Simulation summary

Co3Ni2Pt (P4/mmm) | EAM (force field) (remark: without LO-TO splitting) | highest zone-center phonon frequency 304 cm⁻¹
ZnCa3O4 (Pm) | rigid-ion Morse (force field) (remark: without LO-TO splitting) | highest zone-center phonon frequency 600 cm⁻¹
Cd2P2O7 (C2/m), on the lattice of Co2P2O7 | evGW@r2SCAN | calculated band gap 6.82 eV
Bi2Hg (P-3m1) | DFT (r2SCAN) (remark: doubtful) | lattice constant c 5.729 Å
K2S (Fm-3m), uniaxial strain ∥ [111]: +2% | DFT-PBEsol (remark: without LO-TO splitting) | highest zone-center phonon frequency 167 cm⁻¹
ordered Mg0.75Zn0.25Au (P4/mmm) | DFT-PBEsol | elastic constant C33 108.8 GPa | elastic constant C44 59.18 GPa | Poisson's ratio (Hill average) 0.369 | longitudinal speed of sound in a polycrystal 3.495 km/s | transverse speed of sound in a polycrystal 1.590 km/s | elastic Debye temperature 208.4 K
InAuLaSr (F-43m) | PET-MAD-S 1.6 (machine-learned potential) | bulk modulus 50 GPa
CdSb2 (I4122), +0.75% biaxial strain parallel to (110) | MACE-MPA-0 (machine-learned potential) | energy relative to the unstrained cell 0.693 meV/atom | mean in-plane stress, positive in tension 0.433 GPa
MnPtCu2 (I4/mmm) | DFT (r2SCAN) | net magnetic moment 1.09 μB per atom
HfLiCsF6 (P312) | DFT-PBEsol (remark: doubtful: two programs disagree under PBEsol) | formation energy -3.44 eV per atom
tetragonal YLiO2 | MACE-MPA-0+D3(BJ) (machine-learned potential) (remark: doubtful: it relaxed to a cell whose proportions differ from the given one's by over 8%) | volume 12.4 Å³ per atom [lab value: YLiO2 (P21/c): volume = 12.87 Å³/atom (diffraction)]
SnMg3SrN4 (Cm) | SevenNet-0 (machine-learned potential) | shear modulus (Hill average) 46.16 GPa | Young's modulus (Hill average) 119.5 GPa | Poisson's ratio (Hill average) 0.294 | longitudinal speed of sound in a polycrystal 6.117 km/s | transverse speed of sound in a polycrystal 3.301 km/s | elastic Debye temperature 448.8 K
AlSc2GaN4 (Pmmm) | r2SCAN+SOC | calculated band gap 1.05 eV
PbGe12Si3 (P3m1) | PET-OMAD-S (machine-learned potential) | shear modulus (Hill average) 34.87 GPa | Young's modulus (Hill average) 88.41 GPa | elastic constant C11 112.2 GPa | elastic constant C12 40.99 GPa | elastic constant C13 34.20 GPa | elastic constant C33 128.1 GPa
chalcopyrite CuBSe2 | DFT (r2SCAN) | bulk modulus 98 GPa
AuTaTi (P4/nmm) | TM | volume 17.0 Å³ per atom